Calculated properties

Ni3Ti-type HfPd3 by r2SCAN+rVV10 -> volume 15.6 Å³ per atom; vs experimental value: volume 15.57 Å³/atom (diffraction)
Sr5Si2N6 (C2/c) by DFT-HSE06 -> volume 16.5 Å³ per atom
LaRuGe3 (I4mm) by DFT-r2SCAN -> volume 19.9 Å³ per atom
sarcopside-type Ni3(PO4)2 (P21/c) by r2SCAN+U+rVV10 -> volume 10.5 Å³ per atom; vs experimental value: volume 10.65 Å³/atom (diffraction)
YGe64 (P-43m) by DFT-r2SCAN -> volume 23.1 Å³ per atom
HfBe5 (P6/mmm) by DFT-r2SCAN -> volume 10.1 Å³ per atom
AgPbCuTe3 (P21/m) by r2SCAN+rVV10 -> volume 27.4 Å³ per atom
LaCrTeO6 (P-31c) by r2SCAN+U -> volume 13.4 Å³ per atom
Bi3InS6 (P21/m) by r2SCAN+rVV10 -> volume 25.4 Å³ per atom
In12(PClF5)(PF6)11 (Cm) by DFT-r2SCAN -> volume 15.2 Å³ per atom
Pd5Si (C2/m) by DFT-r2SCAN -> volume 14.6 Å³ per atom
LaAgF4 (P3) by DFT-r2SCAN -> volume 14.6 Å³ per atom
LaScIr (P4/nmm) by DFT-r2SCAN -> volume 23.8 Å³ per atom
pyrochlore Bi2Ti2O7 by DFT-HSE06 -> volume 12.4 Å³ per atom
ZrTiSi2 (Pmn21) by DFT-PBEsol -> volume 15.9 Å³ per atom
Ba5P4 (Pnma) by r2SCAN+rVV10 -> volume 32.2 Å³ per atom; vs experimental value: volume 32.10 Å³/atom (diffraction)